First-principles data

Task: estimate the DFT-LDA result for Ge2Si4C [Cm, No. 8] (-2% biaxial strain in the (010) plane).
Answer: V/N 16.6 A^3/atom

Q: What does MACE-MPA-0 (machine-learned potential) give for cerium zirconium oxide (Ce2ZrO6) [Immm, No. 71]?
A: The V/N is 12.8 A^3/atom.

Q: What does GFN1-xTB (tight binding) give for ordered MoS1.75Se0.25 [P3m1, No. 156] (-4.5% biaxial strain in the (0001) plane) (remark: doubtful: it relaxed to a cell whose proportions differ from the given one's by over 8%)?
A: The V/N is 16.8 A^3/atom.

Q: What does DFT (PBE) give for zirconium tungsten germanide (ZrWGe4) [P2, No. 3] (+1.5% biaxial strain in the (001) plane)?
A: The V/N is 17.1 A^3/atom.

Q: What does DFT (PBEsol) give for AuGa2 intermetallic [P4/mmm, No. 123]?
A: The V/N is 18.1 A^3/atom.
As measured, AuGa2 (Fm-3m) has a volume of 18.57 Å³/atom (diffraction).

Task: estimate the RPBE result for BePb3S3Se [R3m, No. 160].
Answer: V/N 31.0 A^3/atom

Task: estimate the DFT (PBE) result for Nb4AsP3 [Cm] (-0.8% biaxial strain in the (100) plane).
Answer: V/N 16.3 A^3/atom

Task: estimate the DFT (PBEsol) result for D022 VAl3 [I4/mmm].
Answer: V/N 14.4 A^3/atom

Task: estimate the DFT (PBEsol) result for Hf2VCo intermetallic [P4/mmm, No. 123].
Answer: V/N 15.9 A^3/atom

Q: What does MACE-MPA-0 (machine-learned potential) give for Ag3Cu3Al2 [R-3m] (-2.4% biaxial strain in the (0001) plane)?
A: The V/N is 14.4 A^3/atom.

Task: estimate the PET-MAD-S 1.6 (machine-learned potential) result for α-quartz SiO2 [P3221].
Answer: V/N 12.6 A^3/atom
As measured, it has a volume of 12.57 Å³/atom (diffraction).

Task: estimate the PET-OMAD-S+D3(BJ) (machine-learned potential) result for ordered W0.5Mo0.5S2 [Cm, No. 8] (-1.2% biaxial strain in the (100) plane).
Answer: V/N 16.0 A^3/atom

Task: estimate the PET-OMAD-S (machine-learned potential) result for tantalum niobium vanadium nitride (TaNb2V2N5) [R3m, No. 160] (at 8 GPa).
Answer: V/N 9.5 A^3/atom

Task: estimate the DFT (PBE) result for hafnium cobalt platinum silicide (Hf2CoPt3Si4) [P-4m2, No. 115].
Answer: V/N 15.4 A^3/atom

Task: estimate the DFT (PBE) result for PbSi4C5 [R3m, No. 160].
Answer: V/N 11.9 A^3/atom

Task: estimate the PET-MAD-S 1.6 (machine-learned potential) result for ordered Sc0.5In0.25Al0.25N [Pmmm, No. 47] (at 10 GPa).
Answer: V/N 10.5 A^3/atom